{"compound": "La₂Rh₄ZnIn₅", "space_group": "Cmmm", "method": "DFT-HSE06", "volume [Å3/atom]": 21.0}
{"compound": "HfZrTa₂Si₂", "space_group": "Cm", "method": "PET-MAD-S 1.6 (machine-learned potential)", "softest optical mode frequency at q = 0 (negative if unstable) [cm-1]": 102.8}
{"compound": "lithium phosphate", "space_group": "P4̄3m", "method": "DFT-HSE06", "ΔHf [eV/atom]": -2.40, "lab value": "Li3PO4 (phase not stated): formation enthalpy = -2095.8 kJ/mol (298.15 K)"}
{"compound": "CaScPt2Al", "space_group": "I-4m2", "method": "mBEEF", "volume [Å3/atom]": 20.4}
{"compound": "Nb₅Cr", "space_group": "Cmmm", "system": "at a pressure of 20 GPa", "method": "PET-OMat-S (machine-learned potential)", "softest optical mode frequency at q = 0 (negative if unstable) [cm-1]": 132.7}
{"compound": "Au₅GaSb", "space_group": "P4/mmm", "method": "MACE-MPA-0 (machine-learned potential)", "isotropic shear modulus μ (Hill approximation) [GPa]": 8.86, "polycrystalline Young's modulus (Hill) [GPa]": 25.83, "elastic stiffness c11 [GPa]": 119.1, "elastic stiffness c12 [GPa]": 82.18, "elastic stiffness c13 [GPa]": 95.76, "elastic stiffness c33 [GPa]": 127.1}
{"compound": "CaPtAl₃", "space_group": "I4mm", "method": "PET-OMAD-S (machine-learned potential)", "volume [Å3/atom]": 19.3}
{"compound": "EuB2", "space_group": "I4/mmm", "system": "on the lattice of EuC2", "method": "DFT-HSE06", "near-Fermi-level density of states (DOS, window half-width ≈ 0.2 eV) [states/eV per atom]": 0.392, "spin polarisation of the electronic states near the Fermi level [%]": 12.56, "maximum spin magnetic moment on a single atom [μ_B]": 6.341}
{"compound": "Ti₃SiN₂", "space_group": "P6₃/mmc", "system": "in the unit cell of Ti₃GeN₂", "method": "DFT-HSE06", "near-Fermi-level density of states (DOS, window half-width ≈ 0.4 eV) [states/eV per atom]": 0.314}
{"compound": "WZnAl2", "space_group": "I4/mmm", "method": "DFT-PBEsol", "near-Fermi-level density of states (DOS, window half-width ≈ 0.2 eV) [states/eV per atom]": 0.084, "isotropic shear modulus μ (Hill approximation) [GPa]": 115.6, "polycrystalline Young's modulus (Hill) [GPa]": 280.5, "elastic stiffness c11 [GPa]": 276.1, "elastic stiffness c12 [GPa]": 145.2, "elastic stiffness c13 [GPa]": 69.39}
{"compound": "InGaAl₂P₄", "space_group": "P4̄2m", "system": "+0.8% [001] uniaxial strain", "method": "PET-OMAD-S (machine-learned potential)", "softest optical mode frequency at q = 0 (negative if unstable) [cm-1]": 67.83}
{"compound": "Zn₃SSeTe", "space_group": "Cm", "method": "DFT-HSE06", "volume [Å3/atom]": 23.8}
{"compound": "1T-hafnium disulfide", "system": "+3.6% [11̄00] uniaxial strain", "method": "r2SCAN+D3(BJ)", "E(ε) − E(0) [meV atom⁻¹]": 12.40, "σ (uniaxial, tension positive) [GPa]": 5.016}
{"compound": "MgTi2Pt3", "space_group": "P4/mmm", "method": "EAM (force field)", "remark": "doubtful: it relaxed to a cell whose proportions differ from the given one's by over 8%; without LO-TO splitting", "highest Γ-point phonon frequency [cm-1]": 261}
{"compound": "platinum(II) sulfide", "space_group": "P4₂/mmc", "method": "DFT-PBEsol", "remark": "without LO-TO splitting", "highest Γ-point phonon frequency [cm-1]": 477}
{"compound": "alpha-SrSiO3", "space_group": "C2/c", "system": "+1.2% biaxial strain in the (001) plane", "method": "DFT-HSE06", "calculated direct band gap [eV]": 6.443}
{"compound": "SrSF", "space_group": "C2/m", "method": "HSEsol+SOC", "average electron effective mass [mₑ]": 2.07}
{"compound": "Ga₂CS", "space_group": "I4̄2d", "system": "(100) biaxial strain, ε = -2.4%", "method": "PET-OMAD-S (machine-learned potential)", "E(ε) − E(0) [meV atom⁻¹]": 10.79, "average in-plane stress (tensile positive) [GPa]": -4.662}
{"compound": "half-Heusler HfPtGe", "system": "+3.6% [001] uniaxial strain", "method": "DFT (LDA)", "remark": "without LO-TO splitting", "highest Γ-point phonon frequency [cm-1]": 188}
{"compound": "Mg₃NSb", "space_group": "Pm3̄m", "system": "in the unit cell of Mg₃NBi", "method": "r2SCAN+SOC", "calculated direct band gap [eV]": 1.238, "lab value": "Mg3NSb (Pm-3m): smallest direct gap = 1.3 eV (film, 295 K, optical absorption onset)"}
{"compound": "orthorhombic lanthanum gallate", "space_group": "Pnma", "system": "(001) biaxial strain, ε = -1.5%", "method": "DFT-PBEsol", "remark": "without LO-TO splitting", "highest Γ-point phonon frequency [cm-1]": 708}
{"compound": "NaZn₂GaO₄", "space_group": "I4̄2m", "system": "+2% biaxial strain parallel to (110), zero out-of-plane strain", "method": "DFT-PBEsol", "softest optical mode frequency at q = 0 (negative if unstable) [cm-1]": 136.1, "relative permittivity εr (electronic contribution, averaged over directions)": 4.111, "directionally averaged long-wavelength refractive index": 2.027}
{"compound": "MgZn₅O₆", "space_group": "P3m1", "method": "DD-PBE0+SOC", "calculated direct band gap [eV]": 3.464}
{"compound": "MgCdSe2", "space_group": "P-4m2", "method": "DFT-PBEsol", "remark": "without LO-TO splitting", "highest Γ-point phonon frequency [cm-1]": 310}